Simulation summary

1. cubic BAs in F-43m, +1.6% biaxial strain in the (111) plane, other dimensions held: GW (G0W0 from PBE) computed band gap 1.71 eV; vs measured: unstrained BAs (cubic (zinc blende), F-43m): band gap = 1.82 eV (single crystal, 300 K, UV-visible absorption)
2. B1 LaP: DFT (r2SCAN) mean atomic volume 28.0 Å³ per atom; vs measured: volume = 27.18 Å³/atom (diffraction)
3. MgSnP in P4/nmm: r²SCAN+D3(BJ) electronic density of states near the Fermi level (within about 0.2 eV) 0.161 states/eV per atom
4. C15 SrIr₂, biaxial ε_∥ = -3%, (001) plane: PET-MAD-S 1.6 (machine-learned potential) E_strained − E_unstrained 20.03 meV atom⁻¹, mean in-plane stress σ_∥ (positive = tensile) -5.816 GPa
5. Ti₃Ni₂ in P3̄m1, trigonal: SevenNet-l3i5 (machine-learned potential) (remark: without LO-TO splitting) top zone-centre optical mode 233 cm-1
6. ordered Mg₀.₅Zn₀.₅Se in P3m1, trigonal: DFT (PBEsol) n_∞ (orientational average) 2.446
7. In₂NSb in P4̄m2, tetragonal: MACE-MPA-0 (machine-learned potential) (remark: doubtful: it relaxed to a cell whose proportions differ from the given one's by over 8%) mean atomic volume 24.2 Å³ per atom
8. SrGaGeH in P3m1, trigonal: DFT (PBEsol) incompressibility 52 GPa
9. La₂O₂Te in I4/mmm, tetragonal, biaxial ε_∥ = +4.5%, (001) plane: HSE06@PBE computed minimum direct energy gap 3.235 eV
10. luzonite-type Ga₀.₇₅Al₀.₂₅As: GW (G0W0 from PBEsol) computed minimum direct energy gap 1.562 eV; vs measured: Ga0.75Al0.25As (alloy, F-43m): band gap = 1.81 eV (film, 300 K, direct, reflectivity)
11. BeZnSeTe in P3m1, trigonal, biaxial ε_∥ = +0.75%, (0001) plane: DFT (r2SCAN) computed minimum direct energy gap 1.870 eV
12. Hf₂MgB₆ in R3̄m, rhombohedral: PET-OMAD-S (machine-learned potential) ΔE_f -0.73 eV atom⁻¹